Crystal  Space group  Case  experiment  Method  Remark  Result
MnFe2Co  C2/m, #12  under uniaxial strain of -3.6% in the [100] direction, other dimensions fixed  -  DFT (LDA)  -  electronic DOS in a window of about ±0.2 eV centered on the Fermi energy 1.003 states/eV per atom; spin polarization ratio near the Fermi energy 35.32 %; maximum local spin moment 2.478 μ_B
PtSb2  P-3m1, #164  -  -  DFT (LDA)  -  electronic DOS in a window of about ±0.2 eV centered on the Fermi energy 0.514 states/eV per atom; avg. Fermi velocity vF 9.978 10⁵ m/s
hexagonal VB2  -  biaxially strained by -3% in the (0001) plane  -  DFT (r2SCAN)  -  electronic DOS in a window of about ±0.2 eV centered on the Fermi energy 0.393 states/eV per atom; avg. Fermi velocity vF 5.124 10⁵ m/s; energy difference ΔE with respect to the unstrained lattice 36.48 meV per atom; average in-plane normal stress (+ tensile, − compressive) -25.98 GPa
LuCo3B2  P6/mmm, #191  -  -  LAK  -  electronic DOS in a window of about ±0.2 eV centered on the Fermi energy 0.549 states/eV per atom
ReSSe  -  sheet  -  DFT (PBE)  -  electronic DOS in a window of about ±0.2 eV centered on the Fermi energy 0.714 states/eV per atom
NbZr3Si4  Pmmm, #47  using the NbTi3Si4 cell parameters  -  SCAN  -  electronic DOS in a window of about ±0.2 eV centered on the Fermi energy 0.438 states/eV per atom
Ni4GeSi3  R3  -  -  DFT (PBE)  -  electronic DOS in a window of about ±0.2 eV centered on the Fermi energy 0.347 states/eV per atom
LiPd2Sb  Fm-3m, #225  -  -  rev-vdW-DF2  -  electronic DOS in a window of about ±0.2 eV centered on the Fermi energy 0.437 states/eV per atom; avg. Fermi velocity vF 7.414 10⁵ m/s; polycrystalline shear modulus in the Voigt-Reuss-Hill approximation 23.73 GPa; VRH Young's modulus 66.13 GPa; C11 113.9 GPa; C12 98.42 GPa
V3Pb  P63/mmc, #194  -  -  DFT (LDA)  -  electronic DOS in a window of about ±0.2 eV centered on the Fermi energy 1.410 states/eV per atom
MgHg2PbO4  Pmmm, #47  pressure: 3 GPa  -  DFT (PBEsol)  doubtful  electronic DOS in a window of about ±0.2 eV centered on the Fermi energy 0.116 states/eV per atom
Hf2TiSe4Te2  P3m1, #156  biaxially strained by +2.4% in the (0001) plane  -  DFT (LDA)  doubtful  electronic DOS in a window of about ±0.2 eV centered on the Fermi energy 0.191 states/eV per atom
SnMoO5  Amm2  at 5 GPa  -  DFT (LDA)  doubtful  electronic DOS in a window of about ±0.2 eV centered on the Fermi energy 0.159 states/eV per atom
CsCl-type MgAu  -  -  melting point = 1423 K  DFT (PBEsol)  -  electronic DOS in a window of about ±0.2 eV centered on the Fermi energy 0.281 states/eV per atom; avg. Fermi velocity vF 13.45 10⁵ m/s; melting temperature 1352 K
NiMo3  P2/m  -  -  DFT (PBE)  -  electronic DOS in a window of about ±0.2 eV centered on the Fermi energy 0.893 states/eV per atom; avg. Fermi velocity vF 3.530 10⁵ m/s
Hf2Au  I4/mmm, #139  -  -  DFT (r2SCAN)  -  electronic DOS in a window of about ±0.2 eV centered on the Fermi energy 0.308 states/eV per atom; avg. Fermi velocity vF 5.511 10⁵ m/s
MgAg2In  Fm-3m  -  -  DFT (r2SCAN)  doubtful: the k-mesh, or the interpolation on it, may be too coarse  electronic DOS in a window of about ±0.2 eV centered on the Fermi energy 0.200 states/eV per atom; avg. Fermi velocity vF 14.78 10⁵ m/s
CaY2CrO6  R-3, #148  pressure: 12 GPa  -  DFT (PBEsol)  -  electronic DOS in a window of about ±0.2 eV centered on the Fermi energy 0.517 states/eV per atom; spin polarization ratio near the Fermi energy 100 %; maximum local spin moment 1.813 μ_B
Li6CS  P-6m2, #187  -  -  DFT (PBEsol)  -  electronic DOS in a window of about ±0.2 eV centered on the Fermi energy 0.110 states/eV per atom
2H-NbS2  -  pressure: 6 GPa  -  GFN1-xTB (tight binding)  -  electronic DOS in a window of about ±0.2 eV centered on the Fermi energy 1.306 states/eV per atom
ordered CrP0.5As0.5  P-6m2, #187  pressure: 3 GPa  -  optB88-vdW  -  electronic DOS in a window of about ±0.2 eV centered on the Fermi energy 0.638 states/eV per atom; spin polarization ratio near the Fermi energy 24.22 %; maximum local spin moment 2.131 μ_B
B5N2As3  Imm2  on the lattice of B5N2P3  -  DFT (PBE)  -  electronic DOS in a window of about ±0.2 eV centered on the Fermi energy 0.023 states/eV per atom
Sr2RuTaO6  P4/mmm  -  -  LAK  -  electronic DOS in a window of about ±0.2 eV centered on the Fermi energy 0.195 states/eV per atom; spin polarization ratio near the Fermi energy -87.26 %; maximum local spin moment 0.783 μ_B
Al4N3As  P3m1, #156  -  -  DFT (PBEsol)  -  electronic DOS in a window of about ±0.2 eV centered on the Fermi energy 0.144 states/eV per atom
LuCoGa5  P4/mmm, #123  under uniaxial strain of -3% in the [001] direction, other dimensions fixed  -  DFT (PBEsol)  -  electronic DOS in a window of about ±0.2 eV centered on the Fermi energy 0.296 states/eV per atom
Ta3NbCN3  Cm, #8  -  -  DFT (LDA)  -  electronic DOS in a window of about ±0.2 eV centered on the Fermi energy 0.332 states/eV per atom
Hf5C2N3  R-3m, #166  biaxially strained by -4.5% in the (0001) plane  -  DFT (LDA)  -  electronic DOS in a window of about ±0.2 eV centered on the Fermi energy 0.223 states/eV per atom
ZnPb3  I4/mmm  -  -  DFT (PBE)  -  electronic DOS in a window of about ±0.2 eV centered on the Fermi energy 0.544 states/eV per atom; avg. Fermi velocity vF 9.304 10⁵ m/s; energy per atom referenced to the Fm-3m structure -3.56 meV per atom
bcc Al  -  -  -  DFT (r2SCAN)  -  electronic DOS in a window of about ±0.2 eV centered on the Fermi energy 0.389 states/eV per atom; avg. Fermi velocity vF 16.64 10⁵ m/s
MoReS2Se2  P-6m2, #187  +0.5% uniaxial strain parallel to [1-100]  -  optB88-vdW  -  electronic DOS in a window of about ±0.2 eV centered on the Fermi energy 0.403 states/eV per atom
SrPdO2  P4/mmm, #123  -  -  AM05  -  electronic DOS in a window of about ±0.2 eV centered on the Fermi energy 0.530 states/eV per atom; avg. Fermi velocity vF 2.544 10⁵ m/s
CsCl-type RuSi  Pm-3m  -  -  AM05  -  electronic DOS in a window of about ±0.2 eV centered on the Fermi energy 0.126 states/eV per atom
CrHI  P63/mmc, #194  -  -  BLYP  -  electronic DOS in a window of about ±0.2 eV centered on the Fermi energy 0.266 states/eV per atom; spin polarization ratio near the Fermi energy 100 %; maximum local spin moment 3.704 μ_B